Computed values

Lu4SnC2Sb (P-6m2); r2SCAN; density of states within about 0.2 eV of the Fermi level 0.277 states/eV per atom
tetragonal Au1 Mg1 Ta2 (P4/mmm, no. 123), fixed Ta$_{2}$AuAl cell; WC; density of states within about 0.2 eV of the Fermi level 0.616 states/eV per atom; mean Fermi velocity 5.069 10⁵ m/s
fluorite-type lanthanum dihydride, biaxially strained by +3% in the (110) plane; PBEsol; density of states within about 0.2 eV of the Fermi level 0.334 states/eV per atom; mean Fermi velocity 4.890 10⁵ m/s; Drude plasma energy (mean over directions) 3.814 eV; resistivity times mean free path, ρλ (mean over directions) 17.29 10⁻¹⁶ Ω m²; energy relative to the unstrained cell 10.83 meV/atom; mean in-plane stress, positive in tension 3.801 GPa [observed: LaH2 (Fm-3m): plasma energy 3.88 eV (film, ellipsometry)]
tetragonal Ag1 Ni1 Sc2 (P4/mmm, no. 123); vdW-DF-cx; density of states within about 0.2 eV of the Fermi level 0.786 states/eV per atom; mean Fermi velocity 4.306 10⁵ m/s
hexagonal Ni1 Sn1 (P6$_{3}$/mmc, no. 194), +1.5% [0001] uniaxial strain, lateral dimensions fixed; HSE06; density of states within about 0.2 eV of the Fermi level 0.406 states/eV per atom; mean Fermi velocity 9.223 10⁵ m/s; energy relative to the unstrained cell 2.210 meV/atom; uniaxial stress, positive in tension 2.752 GPa
CoInSn4 (P4/mmm); LAK; density of states within about 0.2 eV of the Fermi level 0.590 states/eV per atom
orthorhombic In1 Ti2 (Cmcm, no. 63); LDA; density of states within about 0.2 eV of the Fermi level 1.100 states/eV per atom
cubic Al2 La6 O1 (Fm$\bar{3}$m, no. 225); PBEsol; density of states within about 0.2 eV of the Fermi level 1.050 states/eV per atom